Computed values

compound	symmetry	system	method	remark	volume [Å³ per atom]	measured
YSO	Cmce	-	SevenNet-l3i5 (machine-learned potential)	-	17	-
LaLu3S4TeSe	P1	-	DFT-PBEsol	-	28	-
Pb4SnS4Se	R-3m	-1% biaxial strain in the (0001) plane	DFT-PBEsol	-	26	-
FeCo4Mn	P6/mmm	-1.2% uniaxial deformation along [0001]	DFT-PBEsol	doubtful	11	-
Ga5N2Sb3	R3m	-	DFT-HSE06	-	21	-
CdHg3Te3Se	Cm	-	DFT-r2SCAN	-	34	-
SrIrCd2	Cm	-	DFT-r2SCAN	-	26	-
LiScNiSi	F-43m	-	DFT-HSE06	-	13	-
Na2MgSiSe4	I-42m	-	r²SCAN+D4	-	23	-
Mg5Y	Cmmm	-	PET-OMAD-S (machine-learned potential)	-	24	-
In3AlNSb3	Amm2	-	r²SCAN+D3(BJ)	-	28	-
Sn5Ge4Pb3	P3m1	-	DFT-r2SCAN	-	32	-
Ca2PdPtH8	C2/m	-	DFT-PBEsol	-	10	-
InSbS3	Cmc21	-	PET-OMat-S+D3(BJ) (machine-learned potential)	-	23	-
Y2Ga2Se	C2/m	-	DFT-r2SCAN	-	22	-
MgLi2SnTe4	I-4	external pressure of 2 GPa	DFT-HSE06	-	31	-
CoNiCu4	P4/mmm	-	optPBE-vdW	-	12	-
Sr5CaAs4P2	Amm2	-	DFT-r2SCAN	-	29	-
rocksalt ScSe	Fm-3m	under biaxial strain of +2% in the (001) plane	HSE12s	-	21	unstrained ScSe (Fm-3m): volume = 20.09 Å³/atom (diffraction)
Ga4NP2Sb	P-4m2	-	TPSS	-	20	-
HfTiCN	P-6m2	-	PET-MAD-S 1.6 (machine-learned potential)	-	11	-
K2MgZnSTe2	Cm	-	DFT (LDA)	-	29	-
SrPdAg	P-6m2	-	DFT (LDA)	-	23	-
MgCdSeS	I41md	-	DFT-PBEsol	-	20	-
Ca6Se3S2	C2/m	-	MS0	-	27	-
Cs2LiInF6	P-3m1	-	DFT (LDA)	-	17	-
SrNiF6	R-3m	under biaxial strain of -3% in the (11-20) plane	DFT-r2SCAN	-	12	unstrained SrNiF6 (R-3m): volume = 12.02 Å³/atom (diffraction)
rutile SnO2	-	under biaxial strain of +1.2% in the (110) plane	DFT-r2SCAN	-	12	unstrained SnO2 (P42/mnm): volume = 11.91 Å³/atom (diffraction)
Co3Ag2Sn	C2/m	-	DFT-r2SCAN	-	15	-
Ni5SiAs	P4/mmm	-0.5% uniaxial deformation along [001]	SCAN+rVV10	-	11	-
Se4O9	R-3	under biaxial strain of -3% in the (0001) plane	DFT (LDA)	-	11	-
CuHg2InSe4	Cm	-	DFT-PBEsol	-	26	-